crystal, symmetry, case, theory, volume [Å^3/atom], measured
Ag2 Ba1 Mg1 O8 V2, No. 147, uniaxial [0001] strain of +0.8%, hybrid DFT (HSE06), 13.7, -
Fe1 Mn1 Ni3, No. 63, -, DFT-PBEsol, 11.1, -
Co9 Fe7, No. 139, -, DFT (r2SCAN), 11.0, -
Zr4Ir7Ge6, Im-3m, -, DFT (r2SCAN), 16.2, -
As1 B5 P2 Sb2, No. 1, P1 atomic arrangement with 44% mixed pairs, DFT (r2SCAN), 14.4, -
Sc2 Se2 Te1, No. 71, -, SCAN+rVV10, 26.7, -
Na1 Se4 Ti1, No. 14, (010)-plane biaxial strain: +1%, PET-MAD-S 1.6 (machine-learned potential), 24.9, unstrained Na1 Se4 Ti1 (P21/c): volume = 23.86 Å³/atom (diffraction)
In4 Sc1 Ta2, No. 139, -, PET-MAD-S 1.6 (machine-learned potential), 21.0, -